DFT results

When L12 FePd3 is calculated with revPBE+D3, the formation energy per atom is -0.08 eV atom⁻¹. As measured, it has a formation enthalpy of -63.99 kJ/mol, or -0.1658 eV/atom (high-temperature direct synthesis calorimetry).

When rhombohedral Sb2Te3 (space group R-3m) is calculated with revPBE (remark: it relaxed far from the starting structure), the formation energy per atom is -0.14 eV atom⁻¹. When Sb2Te3 (R-3m) is measured, the formation enthalpy is -56.5 kJ/mol (rhombohedral, 298 K).

We ran rVV10 on Na3As-type Na3Sb and found that its formation energy per atom is -0.46 eV atom⁻¹. In the lab, it shows a formation enthalpy of -219.5 kJ/mol (298 K).

We ran DFT (PBE) on barium bismuth indium sulfide (Ba2BiInS5) (space group Cmc21) and found that its formation energy per atom is -1.27 eV atom⁻¹.

When orthorhombic ZnSiN2 (space group Pna21) is calculated with AM05, the formation energy per atom is -0.82 eV atom⁻¹.

When C14 Laves phase NbFe2 (space group P63/mmc) is calculated with LAK, the formation energy per atom is 0.02 eV atom⁻¹. In the lab, NbFe2 (P63/mmc) shows a formation enthalpy of -11.1 kcal/mol (298 K).

When cubic InP (space group F-43m) is calculated with hybrid DFT (HSE06), the formation energy per atom is -0.35 eV atom⁻¹. In experiments on it, the formation enthalpy is -88.7 kJ/mol (298 K).

We ran BLYP on Cd4P2I3 (space group Pbca) and found that its formation energy per atom is -0.37 eV atom⁻¹.

We ran r2SCANh on tetragonal BiOBr (space group P4/nmm) and found that its formation energy per atom is -1.22 eV atom⁻¹. Experimentally, BiOBr (P4/nmm) has a formation enthalpy of -297 kJ/mol, or -1.03 eV/atom.

When Mn3Al2Si3O12 garnet is calculated with revTPSS, the formation energy per atom is -2.48 eV atom⁻¹. When Mn3Al2Si3O12 (Ia-3d) is measured, the formation enthalpy is -5695 kJ/mol, or -2.951 eV/atom (polycrystal).

When C16 Zr2Ni (on the r2SCAN structure) is calculated with RPA (remark: from hcp Zr), the formation energy per atom is -0.30 eV atom⁻¹. As measured, it has a formation enthalpy of -93.5 kJ/mol (by direct synthesis calorimetry).

When O'3-NaNiO2 is calculated with MS2, the formation energy per atom is -1.38 eV atom⁻¹.

When TlGaTe2 (space group I4/mcm) is calculated with AM05, the formation energy per atom is -0.34 eV atom⁻¹.

We ran r2SCAN-L on rock-salt SrSe (space group Fm-3m) and found that its formation energy per atom is -2.28 eV atom⁻¹. In the lab, it shows a formation enthalpy of -385.8 kJ/mol (298 K).

When α-VIr (space group Cmmm) is calculated with hybrid DFT (HSE06), the formation energy per atom is -0.75 eV atom⁻¹.

When AgAsSe2 (space group R-3m) is calculated with revTPSS, the formation energy per atom is -0.04 eV atom⁻¹. As measured, AgAsSe2 (phase not stated) has a formation enthalpy of -54.4 kJ/mol (298 K, EMF).